Simulation summary

Crystal  Space group  Case  Functional  Remark  Result  measured
PbMg2Se3  P-3m1  -  GGA-PBE  -  electron effective mass 0.27 electron masses  -
fluorite-type CoSi2  Fm-3m  -  PW91  without LO-TO splitting  highest zone-center phonon 326 cm⁻¹  -
wurtzite ZnSe  P63mc  +2% biaxial strain in the (0001) plane, other dimensions held  GGA-PBE  -  energy relative to the unstrained cell 7.100 meV/atom; mean in-plane stress, positive in tension 2.479 GPa  -
ordered Sn0.375Si0.625  P-43m  at 2 GPa  LAK  -  electron effective mass 0.19 electron masses  -
Ti3C2Ge  P63/mmc  -  GGA-PBE  -  formation energy -0.89 eV per atom  -
Fe9PtSn2  Cmmm  -  MACE-MPA-0 (machine-learned potential)  -  bulk modulus 147 GPa  -
Pb2SnNbO6  P4/mmm  at 10 GPa  DFT-LDA  -  volume 12.5 Å³ per atom  -
Zr3W3C5  Cm  -  GGA-PBEsol  -  formation energy -0.53 eV per atom  -
InBN2  P3m1  -  MACE-MPA-0 (machine-learned potential)  without LO-TO splitting  highest zone-center phonon 1050 cm⁻¹  -
LuScTaNbO8  P2  -  GGA-PBE  -  hole mass (harmonic mean over directions) 2.207 m_e  -
rock-salt strontium monoselenide  -  -  GGA-PBEsol  -  bulk modulus 46 GPa  bulk modulus 45.2 GPa (powder)
ordered Sn0.5Ge0.5Te  P4/mmm  -  MACE-MPA-0 (machine-learned potential)  -  formation energy -0.18 eV per atom  -